First-principles data

At the DFT (PBEsol) level, hexagonal Sn$_3$Ti$_5$O [P6$_3$/mcm, hexagonal] (wavelength: 633, thickness: 10) shows a smallest eigenvalue of the plasma frequency tensor of 1.71 eV, an ω$_p$,mid/ω$_p$,max (principal values) of 0.50, a reflectance at 633 nm of 53 %, a quasi-static Q$_{LSPR}$ (−ε$_1$/ε$_2$) at 633 nm of 0.00, a CIELAB lightness of 76 and a redness (a*) of 0.00. According to r2SCAN meta-GGA, orthorhombic Sc$_4$CaO$_6$ [Cmcm, orthorhombic] has an E$_f$ of -3.5 eV atom⁻¹. At the r2SCAN meta-GGA level, tetragonal Bi$_2$Ag$_2$Sr [P4/nmm, tetragonal] shows a ρ of 8.43 g cm⁻³, an energy above the lowest-energy combination of other phases of 55 meV atom⁻¹, a cohesive energy (E$_{coh}$) of 2.80 eV atom⁻¹ and a density of states at the Fermi energy of 0.27 per eV per atom. According to r2SCAN meta-GGA, antiperovskite AlSc$_3$N has a Fermi velocity (RMS average) of 3.57 10⁵ m/s. At the r2SCAN+rVV10 level, CaGa2S4 [R-3m] shows an E$_f$ of -1.2 eV atom⁻¹. According to r2SCAN meta-GGA, rutile SnO$_2$ [P4$_2$/mnm, tetragonal] has a ρ of 6.90 g cm⁻³, an energy above the lowest-energy combination of other phases of -514 meV atom⁻¹ and a cohesive energy (E$_{coh}$) of 4.85 eV atom⁻¹. Measurements on it find a density of 6.95 g/cm³ (298 K) and a cohesive energy of 1381.1 kJ/mol (atomisation enthalpy at 298 K). At the r2SCAN meta-GGA level, monoclinic LiLaC$_2$N$_4$ [P2$_1$/m, monoclinic] shows an incompressibility of 82 GPa. According to r2SCAN meta-GGA, orthorhombic Ag$_2$Mg$_2$Li(130) surface [Cmcm, orthorhombic] has an E$_{surf}$ of 0.9 J/m2. According to r2SCAN meta-GGA, HgPo [Fm-3m] has an average volume per atom of 31 A^3/atom. In the lab, it shows a volume of 30.52 Å³/atom (diffraction). According to r2SCAN meta-GGA, Ca5Si2Bi [I4/mcm] has an incompressibility of 42 GPa. According to r2SCAN meta-GGA, α-AlLiO$_2$ has an E$_f$ of -3.0 eV atom⁻¹. Experimentally, AlLiO2 (P41212) has a formation enthalpy of -1190 kJ/mol, or -3.08 eV/atom (298 K, Kubaschewski's thermochemical tables). According to r2SCAN+rVV10, cubic ordered InSb$_{0.25}$P$_{0.75}$ [P-43m, cubic] has an average volume per atom of 28 A^3/atom. According to a thermal average over PBEsol's bands (fitted to HSE06's), orthorhombic ordered CdTe$_{0.25}$Se$_{0.75}$ [Pmm2, orthorhombic] has an electron conductivity effective mass (HSE06) of 0.116 m0. At the Boltzmann equation in r2SCAN level, AlGdO$_3$ perovskite [Pnma, orthorhombic] shows a proportion of κ$_L$ due to wave-like phonon tunnelling at 300 K (Boltzmann equation, r2SCAN) of 7.00 % and an average frequency-normalised phonon broadening at 300 K at the r2SCAN level of 1.8 %. At the r2SCAN meta-GGA level, trigonal Sc$_2$O$_2$S [P-3m1, trigonal] shows an E$_f$ of -3.3 eV atom⁻¹. Experimentally, Sc2O2S (hexagonal, P63/mmc) has a formation enthalpy of -1828 kJ/mol (298 K). At the r2SCAN meta-GGA level, the (13-41) surface of SrRh12B6 [R-3m] shows an E$_{surf}$ of 2.0 J/m2.